Simulation summary

| Crystal | Symmetry | Case | experiment | Theory | Remark | Result |
|---|---|---|---|---|---|---|
| GaVO₄ | P1 | - | - | PET-MAD-S 1.6+D3(BJ) (machine-learned potential) | - | mean atomic volume 12 Å³ per atom |
| V₅Pd | C2/m | - | - | MEAM (force field) | doubtful: it relaxed to a cell whose proportions differ from the given one's by over 8% | lowest zone-centre optic mode frequency (negative when imaginary) 152.1 cm^-1 |
| C6H8Al2O4 | P-1 | at 6 GPa | - | rVV10 | - | cell length a 4.900 Å; lattice constant b 4.833 Å; cell parameter along the c axis 7.121 Å; ρ 2.010 g/cc; average nearest-neighbor distance 1.156 Å; smallest first-neighbour distance of aluminum 1.742 Å |
| CsKLiSb | P2₁/m | - | - | PET-MAD-S 1.6+D3(BJ) (machine-learned potential) | without LO-TO splitting | highest Γ-point phonon frequency 480 cm^-1 |
| WOBr₄ | I4 | -1.5% (001) biaxial strain | - | B3PW91 | - | calculated minimum direct band gap 2.086 eV |
| wurtzite ZnPo | - | +1% (0001) biaxial strain | unstrained ZnPo (F-43m): volume = 31.39 Å³/atom (diffraction) | BLYP | - | mean atomic volume 36 Å³ per atom |
| Ag2SiSe3 | Cc | at 3 GPa | - | HSE06 | - | calculated minimum direct band gap 2.303 eV |
| TaAsS | P4/nmm | - | - | HSE06 | - | density of electronic states g(E) within roughly 0.2 eV on either side of the Fermi level 0.457 states/eV per atom |
| Ru₄CuGa₅ | P4/mmm | - | - | HSE06 | - | calculated band-gap energy 0.0 eV |
| InGaAl₃Sb₅ | R3m | ordered R3m structure with 21% unlike-atom pairs | - | HSE06 | doubtful: it includes the strain energy of another functional's geometry | total energy minus that of the R3m configuration in which 14% of pairs are unlike 0.060 meV per atom |
| Hf₃Sc₂In₃ | Immm | - | - | r2SCAN | - | density of electronic states g(E) within roughly 0.2 eV on either side of the Fermi level 0.590 states/eV per atom; polycrystalline shear modulus in the Voigt-Reuss-Hill approximation 51.91 GPa; Young's modulus (Voigt–Reuss–Hill average) 131.6 GPa; Poisson's ratio (Hill) 0.267; longitudinal wave speed c_L in a polycrystal 4.220 km/s; shear sound speed (polycrystalline) 2.379 km/s |
| Ti₈MnWCo₂ | C2/m | +3% shear, axes [100] and [010] | - | PBEsol | - | density of electronic states g(E) within roughly 0.4 eV on either side of the Fermi level 1.308 states/eV per atom; energy difference ΔE with respect to the unstrained lattice 3.380 meV per atom; shear component of the stress tensor 2.502 GPa |
| IrCo2RuSi4 | Pmmm | - | - | r2SCAN | - | cell length a 3.252 Å; lattice constant b 3.800 Å; cell parameter along the c axis 7.612 Å; ρ 9.240 g/cc; average nearest-neighbor distance 2.488 Å; smallest first-neighbour distance of silicon 2.483 Å |
| CeFeSi₂ | Cmcm | - | - | HISS | - | mean atomic volume 16 Å³ per atom |
| Mn₂Fe₅Pd | Imm2 | - | - | HSE06 | not the ground state; doubtful: the cells may be in different spin or electronic states, so their differences needn't come from the stated change | density of electronic states g(E) within roughly 0.2 eV on either side of the Fermi level 0.503 states/eV per atom |
| Zr2Nb3CrN6 | P3m1 | - | - | PBEsol+DMFT | - | highest long-lived on-site d-electron moment in the paramagnetic (PM) phase 1.975 Bohr magnetons; largest equal-time local magnetic moment of any d shell 2.493 Bohr magnetons |